Simulation summary

trigonal BeGaAsTe (space group P3m1) by DD-RSH-CAM with spin-orbit coupling -> calculated bandgap energy 1.56 eV
rhombohedral Cu<sub>4</sub>Sn (space group R-3m) by vdW-DF-cx -> calculated bandgap energy 0.00 eV
half-Heusler ScPtSb by HSE06 -> calculated bandgap energy 0.95 eV
tetragonal Cu(BF<sub>4</sub>)F (space group P4/n) by r2SCAN+U+rVV10 -> calculated bandgap energy 3.36 eV
rhombohedral Ba<sub>2</sub>Ca<sub>2</sub>Zn<sub>3</sub>As<sub>3</sub>F<sub>5</sub> (space group R-3m) by HSE06 -> calculated bandgap energy 1.23 eV
orthorhombic Mg<sub>2</sub>InSbTe<sub>2</sub> (space group Pmn2<sub>1</sub>) by G0W0 with spin-orbit coupling -> calculated bandgap energy 1.84 eV
orthorhombic Lu<sub>2</sub>PtC (space group Cmcm) by HSE06 -> calculated bandgap energy 0.00 eV
tetragonal TiCu<sub>2</sub>H<sub>3</sub> (space group P4/nmm) by r2SCAN -> calculated bandgap energy 0.00 eV
tetragonal MgW<sub>2</sub>O<sub>6</sub> (space group P4<sub>2</sub>/mnm) by HSE06 -> calculated bandgap energy 2.12 eV
tetragonal LiAgGa<sub>2</sub>Se<sub>4</sub> (space group I-4) by HSE06+D3 -> calculated bandgap energy 2.51 eV [experimental value: Li0.5Ag0.5GaSe2 (alloy, I-42d): band gap 2.2 eV]
NaLiMg(O2)2 (space group Imma) by r2SCANh -> calculated bandgap energy 2.96 eV
La4Ir6O19 (space group I23) by HSE06 -> calculated bandgap energy 0.74 eV
Cu4CdZnP16 (space group P-1) by HSE06 -> calculated bandgap energy 1.23 eV
PbNd3Sn3TaO14 (space group P2_1, monoclinic) by r2SCAN (remark: 4f levels left out) -> calculated bandgap energy 3.31 eV
Sc2Ti3O9 (space group Cmcm) by HSE06 -> calculated bandgap energy 4.54 eV
tetragonal La<sub>4</sub>Nb<sub>4</sub>W<sub>5</sub>O<sub>27</sub> (space group P4/mmm) by r2SCAN -> calculated bandgap energy 0.00 eV